DFT results

- orthorhombic Ni7PdPtRu3 (space group Pmmm, orthorhombic): DFT (PBEsol) density of electronic states g(E) within roughly 0.4 eV on either side of the Fermi level 1.763 states/eV per atom
- cubic zirconium monocarbide: SCAN cell volume per atom 13.0 A^3/atom [measured: volume 12.98 Å³/atom (298 K, diffraction)]